First-principles data

When Cu2AlGaO4 [P-3m1] (-1.6% biaxial strain in the (10-10) plane) is calculated with DFT-PBE, the mean atomic volume is 11 Å3/atom.
We ran DFT (LDA) on Al₃LaBa₂O₉ [P3̄m1, #164] and found that its mean atomic volume is 11 Å3/atom.
When Co₉SrGe₄ [I4/mcm, #140] is calculated with DFT-PBE, the mean atomic volume is 13 Å3/atom.
We ran DFT-PBEsol on AlGa₂P₃ [I4̄m2, #119] (biaxial ε∥ = +2%, (110) plane) and found that its mean atomic volume is 21 Å3/atom.
When ZnKP [P6₃/mmc, #194] (biaxial ε∥ = -1%, (0001) plane) is calculated with revPBE, the mean atomic volume is 26 Å3/atom. Experiment gives unstrained ZnKP (P63/mmc) a volume of 24.48 Å³/atom (diffraction).
When In3GaTe2Se2 [P3m1] (+1.6% biaxial strain in the (0001) plane) is calculated with DFT (LDA), the mean atomic volume is 31 Å3/atom.
When Zn₇S₄Se₃ [R3m, #160] (biaxial ε∥ = -1.2%, (0001) plane) is calculated with MACE-MPA-0 (machine-learned potential), the mean atomic volume is 21 Å3/atom.
When Zn₃Cu₂O₅ [Imm2, #44] is calculated with AM05 (remark: doubtful), the mean atomic volume is 12 Å3/atom.